formula; symmetry; functional; ΔHf [eV atom⁻¹]; experiment
Al2AuPtTi2; P-6m2, hexagonal; r2SCAN meta-GGA; -0.77; -
Zn3Au9Sr; C2/m, monoclinic; r2SCAN meta-GGA; -0.34; -
Cs2VIBr5; I4mm; r2SCAN+U+rVV10; -1.38; -
SnZnTlBr5; C2/c, monoclinic; r2SCAN+rVV10; -0.89; -
Ni3CoLa2As4; P-4m2, tetragonal; r2SCAN meta-GGA; -0.89; -
Zn3BaCs2F12; R-3m, rhombohedral; r2SCAN meta-GGA; -2.72; -
AuRh2Se4; Fd-3m; r2SCAN meta-GGA; -0.41; -
C2H3N3O5SZn2; Pnma, orthorhombic; r2SCAN+rVV10; -0.86; -
Sn3As2Se6; P-3; r2SCAN+rVV10; -0.23; -
Ga4AgSr; Cmcm, orthorhombic; r2SCAN meta-GGA; -0.25; -
Fe2YSi2; I4/mmm, tetragonal; r2SCAN meta-GGA; -0.58; -
NiSbF5; P-1, triclinic; r2SCAN+U; -2.33; -
HfMg6S8; Fm-3m, cubic; r2SCAN meta-GGA; -1.69; -
Fe3Si; Fm-3m, cubic; r2SCAN meta-GGA; -0.20; formation enthalpy -81 kJ/mol
CuRh2La4; Cm, monoclinic; r2SCAN meta-GGA; -0.51; -
BaV2O4(SeO3)2·H2O; P21/c; r2SCAN meta-GGA; -1.85; -
Cu3Ba6N5; P4_2mc, tetragonal; r2SCAN meta-GGA; -0.53; -
Sn3PdIr2Y3; P-62m, hexagonal; r2SCAN meta-GGA; -0.92; -
SrGa2Al4; Cmmm; r2SCAN meta-GGA; -0.24; -
Pt4NiSc5; P4/mmm, tetragonal; r2SCAN meta-GGA; -1.14; -
NdCuGe2; Cmcm; r2SCAN meta-GGA; -0.63; -
KYGe2O6; C2/c; r2SCAN meta-GGA; -2.45; -
PbV(PO4)2; C2/m; r2SCAN+U; -2.39; -
Au5PtMg6; Immm, orthorhombic; r2SCAN meta-GGA; -0.65; -
MnCdLi2F6; R3, rhombohedral; r2SCAN+U; -2.88; -
TcLaO4Br; C2/m, monoclinic; r2SCAN meta-GGA; -2.25; -
InSi23; Pm-3n, cubic; r2SCAN meta-GGA; 0.12; -
Ca3MgP; P21/m; r2SCAN+rVV10; -0.67; -
CaAuZnGa2; Imm2; r2SCAN meta-GGA; -0.53; -
In4Au2Ba3; C2/m, monoclinic; r2SCAN meta-GGA; -0.67; -
Nb2HfSe6; C2/m, monoclinic; r2SCAN+rVV10; -1.14; -
Ga6Ir5Ni; P2/m, monoclinic; r2SCAN meta-GGA; -0.41; -